Calculated properties

When N3 Nb1 Ta2 in No. 174 is calculated with revPBE, the volume is 11.7 Å³/atom. When ordered Ga0.8In0.2N in No. 166 is calculated with GFN1-xTB (tight binding), the volume is 11.7 Å³/atom. We ran DFT (PBE) on rock-salt NdSe in Fm-3m and found that its volume is 27.4 Å³/atom. As measured, it has a volume of 25.40 Å³/atom (diffraction). We ran MACE-MPA-0+D3(BJ) (machine-learned potential) on Cd5 O6 Zn1 in No. 164 and found that its volume is 12.7 Å³/atom.